Formula; Symmetry; System; measured; Method; Remark; Result
cubic NiLuLiSi; F-43m; -; -; PBEsol; -; K_0 112 GPa
tetragonal Hf3Ge2; P4/mbm; -; band gap 0 eV (metallic, no gap); SG4; -; calculated E_gap 0.00 eV
orthorhombic IrTaP; Pnma; -; -; PET-MAD-S 1.6 (machine-learned potential); -; volume per atom 14.3 A^3/atom
orthorhombic Zn2Au; Immm; -; -; PBEsol; -; K_0 119 GPa
rhombohedral CClN; R3m; -; -; HSE06+D3; -; "ρ 1.595 g/cm^3; average nearest-neighbour interatomic distance 1.306 Å; a-axis lattice constant 6.266 Å; c-axis length 5.644 Å; mean radius of the first coordination shell around the chlorine site 1.605 Å"
orthorhombic mercury monoxide; -; -0.75% uniaxial strain along [100]; -; rev-vdW-DF2; -; lowest optical-branch frequency at the BZ center (negative for an imaginary mode) 35.31 cm^-1
trigonal Ga2AlIn3As3Sb3; P31m; -; -; r2SCAN; -; K_0 56 GPa
GaAl4B3Sb8; Cm; -; -; SevenNet-0 (machine-learned potential); -; Debye characteristic temperature from elastic data 215.2 K
triclinic C7H7IN2S; P-1; at 2 GPa; -; rVV10; -; direction-averaged hole mass m_h (harmonic mean) 1.989 m_0
orthorhombic C2Cl3N; Cmc2_1; at 3 GPa; -; r2SCAN+D3(BJ); doubtful; m_e* 1.73 m_0
CoTaMo4; Cmmm; -; -; PET-OMat-S (machine-learned potential); -; volume per atom 15.5 A^3/atom
hexagonal barium titanium selenide; -; -; -; optPBE-vdW; -; formation energy per atom -1.58 eV/atom
Ru2GeSi; P21; +2.4% biaxial strain in the (010) plane; unstrained RuSi0.5Ge0.5 (alloy, P213): band gap 0.2 eV (electrical transport); r2SCAN+rVV10; doubtful: the gap is so narrow that the bands may be crossed or inverted; calculated E_gap 0.04 eV
orthorhombic MoTi2Ge2Si4; C222; -; -; LAK; doubtful: it includes the strain energy of another functional's geometry; formation energy per atom -0.31 eV/atom
hexagonal Ru3VTa2; P6_3/mmc; -; -; r2SCAN; -; volume per atom 15.2 A^3/atom
orthorhombic RuCr3Mo2Mn2; Pmmm; -; -; MACE-MPA-0 (machine-learned potential); without LO-TO splitting; ω_max(Γ) 252 cm^-1
triclinic C11H17NO3; P1; +0.75% uniaxial strain along [001]; -; rVV10; -; "a-axis lattice constant 5.718 Å; b-axis length 6.406 Å; c-axis length 8.397 Å; ρ 1.320 g/cm^3; average nearest-neighbour interatomic distance 1.164 Å; shortest H–X distance (X in the first shell) 1.080 Å"
orthorhombic Co3Cr; Pmmm; -; -; PBEsol; doubtful; K_0 259 GPa
MoC2; P6/mmm; on the lattice of MoB2; -; PBEsol; -; "density of states within about 0.2 eV of the Fermi energy 0.683 states/eV per atom; average Fermi velocity 6.112 10⁵ m/s"
monoclinic AlIn3N2As2; Pm; on the lattice of Ga3AlN2As2; -; r2SCAN; -; average nearest-neighbour interatomic distance 2.097 Å
monoclinic Sn3AgAu3; Cm; -0.5% biaxial strain in the (100) plane; -; r2SCAN; -; volume per atom 22.1 A^3/atom
orthorhombic Cu5Cr; Cmmm; -; -; PBEsol+DMFT; -; "largest paramagnetic-state d-shell local moment at long times 4.015 Bohr magnetons; largest instantaneous d-electron local moment 4.144 Bohr magnetons"
tetragonal Al3AgPr; I4mm; +1.5% biaxial strain in the (100) plane, other dimensions held; -; PBEsol; -; net spin moment 0.44 μB per atom
trigonal zinc fluorozirconate; P-31c; -; -; SevenNet-0 (machine-learned potential); -; "C44 33.30 GPa; ν_H 0.139; longitudinal wave speed c_L in a polycrystal 4.016 km/s; transverse acoustic velocity v_T in polycrystalline form 2.600 km/s; Debye characteristic temperature from elastic data 343.7 K"